## PmMgAg2 [R-3m]
r2SCAN meta-GGA results
formation energy per atom: -0.29 eV atom⁻¹

## BaOs2O6 [P-31m]
r2SCAN meta-GGA results
average volume per atom: 15.2 Å3/atom

## Au3In [P6_3/mmc]
r2SCAN meta-GGA results
mass density: 15.88 g cm⁻³
atomization energy per atom: 3.30 eV atom⁻¹
density of states at the Fermi level: 0.33 per eV per atom

## WC-type zirconium monosulfide
DFT (PBE) results
formation energy per atom: -1.66 eV atom⁻¹

## CsAlSn2Te6 [P1]
HSEsol results
average volume per atom: 37.7 Å3/atom

## Ca2Mn5In3 [I4/mmm]
r2SCAN meta-GGA results
remark: the magnetic order is undecided
largest atomic magnetic moment: 4.06 Bohr magnetons
volume magnetization μ0M: 0.63 T
unsigned degree of spin polarisation at EF: 46 %
energy of the lowest non-ferromagnetic order relative to the ferromagnetic state: -116.1 meV per magnetic atom

## ScFeSb [Pnma]
r2SCAN meta-GGA results
net magnetization: 0.65 μB per atom

## Cs4SiTe4 [I-42m]
DFT (PBE) results
calculated lowest direct bandgap: 1.88 eV

## Cr2Be3Si [Cmcm]
r2SCAN meta-GGA results
calculated band-gap energy: 0.00 eV

## wurtzite beryllium oxide
HSE06 hybrid DFT results
calculated lowest direct bandgap: 9.64 eV
mass density: 3.05 g cm⁻³
experiment: band gap 10.5 eV (wurtzite, approximate value), density 3.03 g/cm³ (alpha, 300 K)

## Ba4Ta2O9 [P-3m1]
DFT (PBEsol) results
mass density: 7.05 g cm⁻³

## Sr2CrTiO6 [P4/mbm]
r2SCAN meta-GGA results
largest atomic magnetic moment: 1.63 Bohr magnetons
volume magnetization μ0M: 0.00 T

## Tl2MgO4 [Fd-3m]
HSE06 hybrid DFT results
average volume per atom: 13.9 Å3/atom

## CuIn2AsSe2 [I-4m2]
r2SCAN+rVV10 results
formation energy per atom: -0.47 eV atom⁻¹

## thiospinel magnesium thiochromite
DFT (PBE) results
average volume per atom: 19.0 Å3/atom

## Cs2Na2IrO4 [C2/m]
r2SCAN meta-GGA results
formation energy per atom: -1.40 eV atom⁻¹

## iron dioxide [P2/c]
r2SCAN meta-GGA results
average volume per atom: 9.3 Å3/atom
experiment: FeO2 (P1): volume 14.21 Å³/atom (diffraction)

## BaPdTiS3 [Cmcm]
r2SCAN meta-GGA results
formation energy per atom: -1.49 eV atom⁻¹

## scandium oxybromide [Pmmn]
r2SCAN+D4 results
formation energy per atom: -3.08 eV atom⁻¹

## La2NiZrO6 [P21/c]
DFT (PBE) results
mass density: 6.50 g cm⁻³
energy above the convex hull of competing phases: 75 meV/atom
atomization energy per atom: 6.68 eV atom⁻¹

## 4H-SrMnO3 [P63/mmc]
HSE06 hybrid DFT results
formation energy per atom: -2.31 eV atom⁻¹

## MnVO4 [P2/c]
r2SCAN meta-GGA results
average volume per atom: 9.4 Å3/atom

## GdAu2Zn [Fm-3m]
r2SCAN meta-GGA results
mass density: 12.83 g cm⁻³
energy above the convex hull of competing phases: 61 meV/atom
atomization energy per atom: 3.69 eV atom⁻¹
density of states at the Fermi level: 0.53 per eV per atom

## TaReN [P4/nmm]
r2SCAN meta-GGA results
mass density: 17.48 g cm⁻³
atomization energy per atom: 7.54 eV atom⁻¹
density of states at the Fermi level: 0.386 per eV per atom

## Li7Fe9O16 [P222]
r2SCAN+U results
calculated band-gap energy: 0.88 eV

## Cs2KGdCl6 [P21/c]
DFT (PBE) results
average volume per atom: 36.7 Å3/atom

## copper metaphosphate [C2/c]
r2SCAN meta-GGA results
mass density: 3.33 g cm⁻³
energy above the convex hull of competing phases: 17 meV/atom
atomization energy per atom: 5.03 eV atom⁻¹

## BiAs3Te6 [R-3m]
r2SCAN+rVV10 results
formation energy per atom: -0.03 eV atom⁻¹

## chromium(III) selenide [R-3c]
r2SCAN meta-GGA results
net magnetization: 1.20 μB per atom

## Zr2As [I4/mcm]
r2SCAN meta-GGA results
net magnetization: 0.00 μB per atom

## KIr2P2 [I4/mmm]
r2SCAN meta-GGA results
net magnetization: 0.00 μB per atom

## manganese dioxide [C2/m]
r2SCAN+U results
average volume per atom: 13.4 Å3/atom
experiment: MnO2 (P42/mnm): volume 9.25 Å³/atom (diffraction)